Calculated properties

In the lab, SiO2 (C2221) shows a volume of 15.08 Å³/atom (diffraction). We ran PBEsol on orthorhombic tridymite (SiO₂) (space group C222₁) and found that its volume is 15 Å³/atom.
We ran PBE on Pd3Cu3Ge2 (space group R-3m) (at 4 GPa) and found that its volume is 14 Å³/atom.
When tetragonal SrCaTi₂O₆ (space group P4mm) is calculated with r2SCAN, the volume is 12 Å³/atom.
We ran PET-OMat-S (machine-learned potential) on V3W4N7 (space group P3m1) (-0.8% uniaxial strain along [0001]) and found that its volume is 10 Å³/atom.